First-principles data

| compound | symmetry | case | theory | result | lab value |
|---|---|---|---|---|---|
| Sc3GaSi2 | Immm | - | optB86b-vdW | mean density of states in a window of roughly ±0.4 eV centred on E<sub>F</sub> 0.554 states/eV per atom | - |
| ZrHf<sub>2</sub>N | C2 | - | HSE12s | mean density of states in a window of roughly ±0.4 eV centred on E<sub>F</sub> 0.342 states/eV per atom; energy of mixing ΔE<sub>mix</sub> (reference states: Hf<sub>3</sub>N and Zr<sub>3</sub>N, both in space group P6322) -0.815 meV per atom | - |
| InGa<sub>2</sub>NSbAs | Cm | - | r2SCAN+SOC | mean density of states in a window of roughly ±0.4 eV centred on E<sub>F</sub> 0.046 states/eV per atom | - |
| Ag<sub>2</sub>BaGeSi | Fmm2 | - | HSE06 | mean density of states in a window of roughly ±0.4 eV centred on E<sub>F</sub> 0.318 states/eV per atom | - |
| Ga<sub>4</sub>Mn | Im-3m | -1% (001) biaxial strain | PBEsol | mean density of states in a window of roughly ±0.4 eV centred on E<sub>F</sub> 0.416 states/eV per atom; highest Γ-point phonon frequency of the simulation cell 357.9 cm^-1; maximum atom-resolved spin moment 1.004 μ_B; strain energy per atom 2.097 meV per atom; mean in-plane stress σ<sub>∥</sub> (positive = tensile) -2.028 GPa | Ga4Mn (Im-3m): ordered moment 0.8 μB (for Mn, at 1.5 K, by neutron powder diffraction, on a polycrystal) |
| Ti<sub>3</sub>WSSe<sub>7</sub> | P3m1 | - | rev-vdW-DF2 | mean density of states in a window of roughly ±0.4 eV centred on E<sub>F</sub> 0.397 states/eV per atom | - |
| AuAl | P-3m1 | 2/2 superlattice | r2SCAN | mean density of states in a window of roughly ±0.4 eV centred on E<sub>F</sub> 0.337 states/eV per atom; direction-averaged ω<sub>p</sub> 7.496 eV; Drude ħω_p (ab-plane component) 8.003 eV; intraband plasma frequency ω<sub>p</sub> (E ∥ c) 6.364 eV; ρ<sub>0λ</sub> averaged over transport directions 10.08 10⁻¹⁶ Ω m²; ρ<sub>0λ</sub> within the basal plane 8.526 10⁻¹⁶ Ω m² | - |
| Ag<sub>2</sub>GeS<sub>3</sub> | Imm2 | - | LDA | mean density of states in a window of roughly ±0.4 eV centred on E<sub>F</sub> 0.142 states/eV per atom | - |